Simulation summary

In experiments on Fe (Im-3m), the ordered moment is 2.2 μB (for Fe, by neutron scattering). According to PBEsol, bcc Fe [Im-3m] has a density of states within about 0.4 eV of the Fermi level of 0.929 states/eV per atom, a spin polarisation near the Fermi level of 35.86 % and a largest spin moment on one atom of 2.142 μB. According to r2SCAN, intermetallic MgTi5Ni6 [C2/m, #12] has a density of states within about 0.4 eV of the Fermi level of 0.929 states/eV per atom. At the r2SCAN+rVV10+SOC level, a substitutional Al impurity at the Ge site (Al_Ge) in nickel zirconium germanide Ni2ZrGe2 [I4/mmm, #139] (sublattice concentration 1/10) shows a density of states within about 0.4 eV of the Fermi level of 0.654 states/eV per atom. At the PBEsol level, intermetallic BaMgAu2Al2 [P-3m1, #164] shows a density of states within about 0.4 eV of the Fermi level of 0.454 states/eV per atom.